compound & symmetry & system & method & remark & result & experiment \\
\hline
Mn2PbF6 & P-31m, No. 162 & on the lattice of PbCo2F6 & WC & - & largest spin moment on one atom 4.554 μB & - \\
GeSb4Se7 & P-3m1, No. 164 & at 2 GPa & r2SCAN+rVV10 & - & lattice constant a 3.982 Å; lattice constant c 21.93 Å; density 6.132 g/cm³; mean distance to the nearest neighbour 2.792 Å; shortest distance from Sb to its first shell of neighbours 2.773 Å; longest distance from Sb to its first shell of neighbours 2.969 Å & - \\
CaCrMnP2 & I-4m2 & - & PET-OMat-S (machine-learned potential) & - & formation energy -0.74 eV per atom & - \\
double perovskite TaScBa2O6 & - & - & r2SCAN meta-GGA & - & formation energy -3.54 eV per atom & - \\
lead(II) telluride (PbTe) & Cmcm, No. 63 & - & r2SCAN+rVV10 & - & mean electron effective mass 0.20 electron masses & PbTe (halite, Fm-3m): electron mass = 0.21 m_e (density-of-states) \\
V5Te4 & I4/m, No. 87 & - & r2SCAN meta-GGA & doubtful: the cells may be in different spin or electronic states, so their differences needn't come from the stated change & density of states within about 0.2 eV of the Fermi level 0.476 states/eV per atom; spin polarisation near the Fermi level -33.16 %; largest spin moment on one atom 0.303 μB & - \\
Zn3Mg4O7 & R-3m, No. 166 & -1% biaxial strain in the (0001) plane & r2SCAN meta-GGA & - & volume 9.3 Å³ per atom & - \\
Bi2NiCoZr2 & P-4m2, No. 115 & - & GGA-PBEsol & without LO-TO splitting & highest zone-center phonon frequency 218 cm⁻¹ & - \\
Sc2InSbO6 & R3 & - & B3LYP & - & computed band gap 3.49 eV & - \\
trinickel silicide (Ni3Si) & Fm-3m, No. 225 & on the lattice of Fe3Si & GGA-PBEsol & - & density of states within about 0.2 eV of the Fermi level 0.667 states/eV per atom; mean Fermi velocity 4.524 10⁵ m/s; elastic constant C11 203.1 GPa; elastic constant C12 230.2 GPa; elastic constant C44 120.1 GPa; largest spin moment on one atom 0.000 μB & - \\
C5H3I2N & Fmm2, No. 42 & at 1 GPa & PBEsol+D3(BJ) & - & mean electron effective mass 0.72 electron masses & - \\
NiOBr & Pmmn, No. 59 & on the lattice of TiOBr & BEEF-vdW & - & net magnetic moment 0.29 μB per atom & - \\
In6NSb5 & Pmm2, No. 25 & - & PET-OMAD-S (machine-learned potential) & - & shear modulus (Hill average) 18.37 GPa; Young's modulus (Hill average) 48.65 GPa; Poisson's ratio (Hill average) 0.324; longitudinal speed of sound in a polycrystal 3.447 km/s; transverse speed of sound in a polycrystal 1.758 km/s; elastic Debye temperature 187.6 K & - \\
USb2 & P4/nmm & - & HSEsol & - & volume 26.8 Å³ per atom & volume = 26.59 Å³/atom (diffraction) \\
NiSr3N2O & P4/mmm, No. 123 & - & DFT-LDA & not the ground state; doubtful: it includes the strain energy of another functional's geometry & formation energy -1.59 eV per atom & - \\
PbSi5Ge6 & P3m1 & at 1 GPa & BEEF-vdW & - & volume 23.4 Å³ per atom & - \\